Computed values

LaZn3Al (I4mm); HISS+SOC; calculated band gap 0.00 eV
SnAg₂BaS₄ (I222, #23), uniaxial strain ∥ [010]: -2.4%; DFT-PBEsol; calculated band gap 0.22 eV; vs lab value: unstrained SnAg2BaS4 (I222): band gap = 1.77 eV (powder, UV-Vis-NIR diffuse reflectance)
GaAl3As3Sb (R3m); DFT (r2SCAN); calculated band gap 0.99 eV
PdPtNi₂V₂ (Pmm2, #25), ε_biax = -1.5% in the (100) plane, all other strains zero; OFR2; calculated band gap 0.00 eV